First-principles data

CaHf2ZrN4 [P6_3/mmc, hexagonal] was studied in r²SCAN, where its mass per unit volume equals 9.13 g/cm^3, its E_hull (compound itself excluded from the hull) equals -6 meV per atom, its E_coh equals 6.87 eV/atom and its DOS at the Fermi level equals 0.09 per eV per atom.
LiHg2GaS4 [Pmn21] was studied in r²SCAN, where its mass per unit volume equals 5.50 g/cm^3, its E_hull (compound itself excluded from the hull) equals 17 meV per atom and its E_coh equals 2.84 eV/atom.
K3Pr4CuPd24O32 [Imm2] was studied in PBEsol, where its mass per unit volume equals 8.13 g/cm^3, its E_hull (compound itself excluded from the hull) equals 1 meV per atom and its DOS at the Fermi level equals 0.24 per eV per atom.
CoNi3Pt2 [P-1] was studied in r²SCAN, where its mass per unit volume equals 13.86 g/cm^3, its E_hull (compound itself excluded from the hull) equals 49 meV per atom, its E_coh equals 5.07 eV/atom and its DOS at the Fermi level equals 0.78 per eV per atom.
Mo16Se31 [R3m, rhombohedral] (nonmagnetic calculation) was studied in r2SCAN+rVV10, where its mass per unit volume equals 6.74 g/cm^3 and its E_coh equals 4.53 eV/atom.
Within r²SCAN, K2Tl2V2O7 [P-3m1, trigonal] is found to have a mass per unit volume of 5.06 g/cm^3, an E_hull (compound itself excluded from the hull) of -16 meV per atom and an E_coh of 4.87 eV/atom.
Within r2SCAN+U, Ca3Fe3SbSi2O14 [P321, trigonal] is found to have a mass per unit volume of 3.94 g/cm^3 and an E_hull (compound itself excluded from the hull) of 42 meV per atom.
hexagonal Y2O3 [P-3m1, trigonal] (nonmagnetic calculation) was studied in r²SCAN, where its mass per unit volume equals 5.54 g/cm^3 and its E_coh equals 7.17 eV/atom. Measurements on Y2O3 (Ia-3) find a density of 5.01 g/cm³ (298 K) and a cohesive energy of 7.21 eV per atom (with the zero-point motion left in, extrapolated to 0 K, from enthalpies of formation and atomisation).
Within r2SCAN+rVV10, AlTi2Se4 [Fd-3m] is found to have a mass per unit volume of 4.78 g/cm^3, an E_hull (compound itself excluded from the hull) of 37 meV per atom, an E_coh of 4.68 eV/atom and a DOS at the Fermi level of 0.05 per eV per atom.
Within r²SCAN, HfFe2Si2 [I4/mmm, tetragonal] is found to have a mass per unit volume of 8.21 g/cm^3, an E_coh of 5.50 eV/atom and a DOS at the Fermi level of 0.26 per eV per atom.
Within r²SCAN, Na2La2Ag(BO3)3 [Amm2, orthorhombic] is found to have a mass per unit volume of 4.66 g/cm^3, an E_hull (compound itself excluded from the hull) of 40 meV per atom and an E_coh of 6.03 eV/atom.
CuZr16CN14 [P3m1, trigonal] (nonmagnetic calculation) was studied in r²SCAN, where its mass per unit volume equals 7.19 g/cm^3, its E_coh equals 6.99 eV/atom and its DOS at the Fermi level equals 0.24 per eV per atom.
Within r²SCAN, Co2Ni5Ga4Sb4 [R-3m] is found to have a mass per unit volume of 8.63 g/cm^3, an E_hull (compound itself excluded from the hull) of 45 meV per atom and a DOS at the Fermi level of 0.42 per eV per atom.
Rh2Pt6P3 [I4_1md, tetragonal] was studied in r²SCAN, where its mass per unit volume equals 14.82 g/cm^3, its E_hull (compound itself excluded from the hull) equals 42 meV per atom, its E_coh equals 5.48 eV/atom and its DOS at the Fermi level equals 0.32 per eV per atom.
Within r²SCAN, Ta8Au2C7 [P-3m1, trigonal] is found to have a mass per unit volume of 15.17 g/cm^3, an E_hull (compound itself excluded from the hull) of 18 meV per atom, an E_coh of 7.85 eV/atom and a DOS at the Fermi level of 0.33 per eV per atom.
CdTa27WSi8N40 [P3m1, trigonal] was studied in r²SCAN, where its mass per unit volume equals 11.75 g/cm^3, its E_hull (compound itself excluded from the hull) equals 58 meV per atom, its E_coh equals 7.12 eV/atom and its DOS at the Fermi level equals 0.05 per eV per atom.